Simulation summary

Formula	Space group	System	Theory	Remark	Result	measured
brownmillerite-type Sr₂In₂O₅	-	-1% strain applied along the [010] axis	SevenNet-0 (machine-learned potential)	-	E_strain 0.604 meV atom⁻¹; uniaxial stress (tension positive) -1.188 GPa	-
HfMn₂P₂	I4/mmm	-	WC	-	density of states within about 0.2 eV of the Fermi energy 0.685 states/eV per atom	-
Mg₂Sc₃MnS₈	R3̄m	at 3 GPa	rMS-RPBEl	-	density of states within about 0.4 eV of the Fermi energy 0.139 states/eV per atom; degree of spin polarisation around EF 99.48 %; largest atomic spin magnetic moment 3.736 μ_B	-
Ca₂AuZn₂Sb₃	P6₃/mmc	at 0.5 GPa	BEEF-vdW	-	theoretical bandgap 0.00 eV	-
Li₃SeH	Pm3̄m	-	LDA	-	theoretical direct gap Eg,dir 4.172 eV	-
CaPtPdGe₂	I4̄m2	-	LDA	-	density of states within about 0.2 eV of the Fermi energy 0.519 states/eV per atom	-
InGaMgO₄	R3m	(0001)-plane biaxial strain: -1.6%	GGA-PBEsol	-	V/N 11.5 Å³/atom	-
K2NiF4-type Ca₂GeO₄	I4/mmm	(100)-plane biaxial strain: +1.5%	GGA-PBEsol	-	V/N 11.9 Å³/atom	unstrained Ca2GeO4 (Pnma): volume 14.46 Å³/atom (295 K, diffraction)
Ba₃ZnAs₂O	P4/mmm	at 1 GPa	PET-MAD-S 1.6 (machine-learned potential)	-	V/N 32.1 Å³/atom	-
cubic perovskite BaVO₃	-	-	GGA-PBEsol	doubtful	largest atomic spin magnetic moment 0.281 μ_B	-
C₁₈H₁₂Br₄	P1̄	at 4 GPa	DSH	doubtful: the k-mesh, or the interpolation on it, may be too coarse	theoretical direct gap Eg,dir 2.119 eV	-
PbSnTe₂	P1	-	r2SCAN+rVV10	doubtful: it includes the strain energy of another functional's geometry	ΔHf -0.35 eV atom⁻¹	-